First-principles data

crystal  symmetry  case  method  remark  result  measured
trirutile CoTa₂O₆  -  -  PBEsol  -  mean atomic volume 11 Å^3/atom  volume = 11.43 Å³/atom (diffraction)
α-Zr  P63/mmc  -  PBE  without LO-TO splitting  maximum zone-center phonon frequency (no LO-TO splitting) 149 cm^-1  -
Sr2TaSnO6  C2/m  -  PBE  -  ΔHf -2.6 eV atom⁻¹  -
TiWAl10  P312  -  PBE  doubtful  net magnetic moment μ 0.1 μ_B/atom  -
γ-Si₃N₄  Fd-3m  -  HSE06@PBE  -  calculated band gap Eg 4.7 eV  band gap = 4.8 eV (c (cubic))
monoclinic WO₃  P2₁/c  under uniaxial strain of -0.8% in the [001] direction  PBE  doubtful: the cells may differ in a second way, such as a distortion that only some of them made, so their differences needn't come from the stated change  hole effective mass (harmonic mean over directions) 1.705 m₀; E(ε) − E(0) -0.159 meV per atom; uniaxial stress (tension positive) -0.254 GPa  -
Li₂ZnNb₂O₇  I4/mmm  -  r2SCAN+rVV10  doubtful  hole effective mass (harmonic mean over directions) 2.128 m₀  -
Ga₃AlN₄  Cm  under uniaxial strain of -1.5% in the [001] direction  PBEsol  -  conduction-band effective mass 0.21 m₀  -
HfTa₂C₃  Cmcm  -  PBE  doubtful  electronic DOS in a window of about ±0.4 eV centered on the Fermi energy 0.280 states/eV per atom  -
Ga₂PAs  Cmm2  under uniaxial strain of -1% in the [100] direction  PET-MAD-S 1.6+D3(BJ) (machine-learned potential)  -  mean atomic volume 21 Å^3/atom  -
Au  Im-3m  -  PBEsol  -  electronic DOS in a window of about ±0.2 eV centered on the Fermi energy 0.282 states/eV per atom; mean magnitude of the group velocity on the Fermi surface 14.02 10⁵ m/s; elastic stiffness c11 165.2 GPa; elastic stiffness c12 175.1 GPa; elastic stiffness c44 71.33 GPa  -
TiSi₃O₈  Fmm2  -  r2SCAN  -  mean atomic volume 19 Å^3/atom  -
SrZrNi₁₀  P6/mmm  -  PET-OMat-S (machine-learned potential)  -  elastic stiffness c44 68.03 GPa  -
Li₂MgPb  P6₃/mmc  (10-10) in-plane biaxial strain of -1.2%  SevenNet-0 (machine-learned potential)  -  E(ε) − E(0) 0.865 meV per atom; mean in-plane stress σ∥ (positive = tensile) -0.515 GPa  -
Hf₂Zr₃O₁₀  R-3m  -  MACE-MPA-0 (machine-learned potential)  -  ΔHf -3.5 eV atom⁻¹  -
Ta₂Al₃C₄  P6₃/mmc  -  r2SCAN+SOC  doubtful: it includes the strain energy of another functional's geometry  ΔHf -0.4 eV atom⁻¹  -
V3Cu3Sn2  P-6m2  -  MACE-MPA-0 (machine-learned potential)  -  mean atomic volume 15 Å^3/atom  -
stannite Cu₂CdSnS₄  I-42m  -  LDA  -  mean atomic volume 20 Å^3/atom  -
Ge  Cmcm  -  GFN1-xTB (tight binding)  -  mean atomic volume 26 Å^3/atom  Ge (Fd-3m): volume = 22.64 Å³/atom (298 K, diffraction)
hexagonal Y₂O₃  P-3m1  sheared by +1.5% between the [11-20] and [0001] axes  PBEsol  without LO-TO splitting  maximum zone-center phonon frequency (no LO-TO splitting) 508 cm^-1  unstrained Y2O3 (Ia-3): highest zone-centre phonon = 592 cm⁻¹ (powder, Raman)
Cs₂Au₂I₃Cl₃  Fmm2  -  PBE  -  calculated direct band gap 1.103 eV  -
LaLuAl2O6  I-42m  -  MACE-MPA-0 (machine-learned potential)  -  ΔHf -3.4 eV atom⁻¹  -
WMo  Cmme  +1.5% biaxial strain in the (001) plane  SevenNet-0 (machine-learned potential)  -  mean atomic volume 16 Å^3/atom  -
NbSiC2  P63mc  -  r2SCAN  -  lowest optical phonon frequency at Γ (imaginary shown as negative) 90.69 cm^-1  -